PBEsol gives NbWMo5 [Fmm2, #42] (+1.6% uniaxial strain along [001]) a volume of 15.7 Å³/atom.

EAM (force field) predicts that TaWAl6 [P4/mmm] has a volume of 16.8 Å³/atom.

PBEsol predicts that ScNbSn4 [I422] (-1.5% biaxial strain in the (110) plane) has a volume of 22.5 Å³/atom.

MACE-MPA-0 (machine-learned potential) gives Na2NbSbO6 [R-3, #148] (R-3 order with 0% unlike pairs) a volume of 13.5 Å³/atom.

PBE predicts that ordered Si0.5Ge0.5 [Pmma, #51] (+1.2% biaxial strain in the (100) plane) has a volume of 22.5 Å³/atom.

PBEsol predicts that BaPtBi [P-6m2] (at 2 GPa) has a volume of 29.0 Å³/atom.

PW91 predicts that KZn2Ga2 [P4/nmm] has a volume of 22.1 Å³/atom.

PBE+U gives NiSO3 [Pnma, #62] a volume of 10.8 Å³/atom.

MACE-MPA-0 (machine-learned potential) predicts that ordered In0.5Ga1.5O3 [Cm, #8] has a volume of 11.8 Å³/atom.

MACE-MPA-0 (machine-learned potential) gives MgPbGe2N4 [Cm] a volume of 14.2 Å³/atom.

PBE predicts that rutile-type SiO2 has a volume of 8.0 Å³/atom. When SiO2 (P42/mnm) is measured, the volume is 7.79 Å³/atom (diffraction).

EAM (force field) predicts that Fe3CoPt4 [C2/m, #12] (+1% uniaxial strain along [001]) has a volume of 12.9 Å³/atom.

GFN1-xTB (tight binding) predicts that ordered AlP0.5As0.5 [R3m, #160] (+1% biaxial strain in the (0001) plane) has a volume of 21.8 Å³/atom.

PBE+U predicts that CdVCrO4 [Cmcm] has a volume of 13.5 Å³/atom.

PBE predicts that Ti4CN3 [P4/mmm, #123] (+1% uniaxial strain along [001]) has a volume of 9.8 Å³/atom.

PBEsol gives PbGe4Se2Te3 [Cm, #8] a volume of 25.6 Å³/atom.

PBE gives Sc2Ag5Al [R-3m] (-1% uniaxial strain along [11-20]) a volume of 18.4 Å³/atom.

PBE+D3(BJ) gives SnSSe [P6_3mc, #186] a volume of 24.2 Å³/atom.

MACE-MPA-0 (machine-learned potential) gives PdNiGeSi [Pmn2_1, #31] (-3% biaxial strain in the (001) plane) a volume of 13.9 Å³/atom.

PBE gives Cu3Cl2Br [I4/mmm, #139] a volume of 18.1 Å³/atom.

MACE-MPA-0 (machine-learned potential) gives NaLiNbO2 [P3m1] (at 7.5 GPa) a volume of 12.2 Å³/atom.

PBE gives Ag2NiSn [Pm, #6] a volume of 17.5 Å³/atom.

optB88-vdW gives AgCu2Sn [Amm2, #38] (+1.5% biaxial strain in the (100) plane) a volume of 16.6 Å³/atom.

PBE gives Ag2LiScF6 [Fm-3m, #225] (at 6 GPa) a volume of 12.0 Å³/atom.

rigid-ion Morse (force field) predicts that TiSi2O6 [C2, #5] (-1% uniaxial strain along [010]) has a volume of 14.2 Å³/atom.

PBEsol gives HfSn2TiO8 [C2/m, #12] a volume of 11.8 Å³/atom.

PBE gives AuCu3-type YTl3 a volume of 27.3 Å³/atom. In experiments on it, the volume is 25.71 Å³/atom (diffraction).

PBEsol gives LuGa3O6 [Cm, #8] (remark: doubtful: it relaxed to a cell whose proportions differ from the given one's by over 8%) a volume of 12.1 Å³/atom.

PBE predicts that Tm8NiTl3 [P63mc] has a volume of 26.4 Å³/atom.

PBEsol gives VNbO4 [I-4m2, #119] a volume of 11.9 Å³/atom.

r2SCAN predicts that Pb3Si7 [R3m, #160] has a volume of 25.6 Å³/atom.

PET-OMat-S (machine-learned potential) gives ScLuO3 [P3m1, #156] (-1% uniaxial strain along [1-100]) a volume of 12.0 Å³/atom.